| Compound | Symmetry | System | experiment | Functional | Calculated minimum vertical band gap [eV] |
|---|---|---|---|---|---|
| MgCdTe₂ | R3m | - | - | GGA-PBEsol | 1.371 |
| δ-GaSe | - | sheet, 2-layer slab | GaSe (P63mc): band gap 3.5 eV (film, 1 layer, 77 K, scanning tunnelling spectroscopy) | HSE06@PBE | 2.370 |
| MgZnO₂ | - | (110) film, ~8 Å thick ({100} of the parent cubic lattice), outermost Zn replaced by Ge | - | DFT-LDA | 3.219 |
| GaAs(110) surface | - | slab thickness = 10.1 Å | bulk GaAs (F-43m): band gap 1.4 eV (300 K) | GGA-PBEsol | 1.052 |
| 2H-WTe₂ | P6₃/mmc | sheet, 1L | - | HSE06@PBE | 1.467 |
| ZrO₂ | - | (101) film, ≈15-Å-thick layer | - | HSE06@PBE | 5.822 |
| GeSiO₄(110) surface | I4₁md | slab thickness = 4.3 Å | - | PBE0 | 5.770 |
| BaMgC₂O₆ | R3̄m | - | - | DFT-LDA | 4.038 |
| NaBiF₄ | R3̄m | - | - | GGA-PBEsol | 4.342 |
| vacancy-ordered double perovskite Cs₂PbCl₆(110) surface | Fm3̄m | slab thickness = 7.7 Å | - | HSE06@PBE | 2.740 |
| orthorhombic Sb2Se3 | Pnma | sheet, 2 layers | bulk Sb2Se3 (orthorhombic, Pnma): smallest direct gap 1.17 eV (298 K) | HSE06@PBE | 1.358 |
| AlAs | - | (110) film, ≈12-Å-thick layer | - | PBE0@PBE | 2.926 |
| Pb₃SSeTe(112̄0) surface | P3m1 | slab thickness = 4.3 Å | - | HSE06@PBE | 2.093 |
| BaScO₂I | Cmcm | - | - | revPBE | 3.209 |
| GeSi3 | P3m1 | (11-20) surface, 5.8 Å film, hydrogen-capped | - | GGA-PBEsol | 2.384 |
| ZrTiO₄ | C2/m | - | ZrTiO4 (alloy, Pbcn): band gap 3.65 eV (diffuse reflectance at room temperature) | HSE | 4.487 |